Computed values

Crystal, Symmetry, Case, observed, Method, Remark, Result
tetragonal CuPtMg2, P4/mmm, -, -, DFT (r2SCAN), -, density 8.308 g/cm³; mean distance to the nearest neighbour 2.715 Å; lattice constant a 4.532 Å; lattice constant c 2.989 Å; mean distance from the Cu site to its 12 nearest neighbours 2.842 Å
orthorhombic CuScBaTe3, Cmcm, -, -, DFT-PBEsol, -, bulk modulus 44 GPa
MnSnF6, P-1, -, MnSnF6 (R-3): volume 14.93 Å³/atom (diffraction), r²SCAN+rVV10, not the ground state; doubtful: it relaxed to a cell whose proportions differ from the given one's by over 8%, volume 13.5 Å³ per atom
trigonal Ti2VSiC4, P3m1, -, -, GFN1-xTB (tight binding), without LO-TO splitting, top optical phonon 754 cm⁻¹
Co2SiGe2, P-3m1, on the lattice of Co2GaGe2, -, BLYP, -, density of states within about 0.2 eV of the Fermi level 0.721 states/eV per atom
cubic PtRu4Hf, F-43m, using the HfCo4Pt cell parameters, -, SevenNet-l3i5 (machine-learned potential), without LO-TO splitting, top optical phonon 354 cm⁻¹
monoclinic NbHfSi2CGe3, Cm, -, -, hybrid DFT (HSE06), -, energy of formation 0.12 eV per atom
tetragonal NiPt4Co, P4/mmm, "+2.25% strain along [100], no Poisson relaxation", -, hybrid DFT (HSE06), -, computed band gap 0.00 eV